Calculated properties

1. potassium tantalum selenide KTaSe2 [P63/mmc], (0001) surface plane: r2SCAN+rVV10 (remark: may be polar) E_surf 1.06 J/m^2
2. lutetium vanadium rhenium boride Lu2VReB8 [Pmc21], temperature: 300: Boltzmann equation in PET-MAD, on a structure that the potential relaxed and DFT didn't relative coherence contribution to the lattice thermal conductivity at 300 K (BTE, machine-learned potential) 1.51 %, fractional four-phonon scattering rate Γ4/Γ_tot of heat-carrying phonons at 300 K from the Boltzmann transport equation (BTE) using an ML interatomic potential 3.8 %, thermal-conductivity-weighted median phonon mean free path at 300 K from the BTE with a machine-learning interatomic potential 126.1 nm, κL along a at 300 K (MLIP, BTE) 18.85 W m⁻¹ K⁻¹, κ_lat along the b axis at 300 K from the phonon Boltzmann equation with a machine-learned potential 17.75 W m⁻¹ K⁻¹, κL along c at 300 K (MLIP-BTE) 14.73 W m⁻¹ K⁻¹
3. anatase hafnia: PBE0 V/N 14.1 A^3/atom; vs lab value: HfO2 (P21/c): volume = 11.53 Å³/atom (diffraction)
4. double perovskite bismuth iron chromium oxide: HSE net spin moment 0.20 μB/atom